We ran r2SCAN meta-GGA on In3Al2B2N7 (I4mm) (at 9 GPa) and found that its volume is 9.7 Å³ per atom.

We ran GGA-PBEsol on MnCo2InN (P4/mmm) (under uniaxial strain of +0.8% in the [001] direction) and found that its volume is 11.2 Å³ per atom.

We ran DFT-LDA on AlCoNiCu (Pmmm) (remark: doubtful: it relaxed to a cell whose proportions differ from the given one's by over 8%) and found that its volume is 10.7 Å³ per atom.

When InCuPbS3 (Ama2) is calculated with PET-OMat-S (machine-learned potential), the volume is 21.4 Å³ per atom.

When RhPbS (P21/c) is calculated with PET-MAD-S 1.6 (machine-learned potential), the volume is 20.0 Å³ per atom.

We ran TM on CsRbOsO4 (C2) and found that its volume is 25.8 Å³ per atom.

Experiment gives unstrained Cu2ZnSnS4 (I-4) a volume of 20.02 Å³/atom (293 K, diffraction). When stannite-type Cu2ZnSnS4 (under uniaxial strain of +0.75% in the [110] direction) is calculated with GGA-PBEsol, the volume is 19.5 Å³ per atom.

When CsAlS2 (C2/c) (-2.25% uniaxial strain along [010]) is calculated with r2SCAN meta-GGA, the volume is 30.9 Å³ per atom.

We ran GGA-PBEsol on FePt6Ni (P4/mmm) ((001) biaxial strain, ε = +1.5%) and found that its volume is 14.3 Å³ per atom.

We ran SevenNet-l3i5 (machine-learned potential) on CuInOTe (P4/nmm) and found that its volume is 18.3 Å³ per atom.

When AlGa (R-3m) ((0001) biaxial strain, ε = -1%) is calculated with OFR2 (remark: doubtful: the k-mesh, or the interpolation on it, may be too coarse), the volume is 16.2 Å³ per atom.

When LuIrAl (P-62m) ((0001) biaxial strain, ε = -3.6%) is calculated with HSE12s+SOC, the volume is 17.9 Å³ per atom.

Measurements on AsS (P21/c) find a volume of 24.94 Å³/atom (293 K, diffraction). We ran rev-vdW-DF2 on AsS (P63mc) and found that its volume is 24.3 Å³ per atom.

We ran r2SCAN meta-GGA on NiAgPd2In2 (P3m1) and found that its volume is 16.2 Å³ per atom.

When Cd5Hg3S8 (P3m1) ((11-20) biaxial strain, ε = -1.6%) is calculated with r2SCAN meta-GGA, the volume is 25.4 Å³ per atom.

When Co4Ni5Pt (Amm2) is calculated with r2SCAN meta-GGA, the volume is 11.2 Å³ per atom.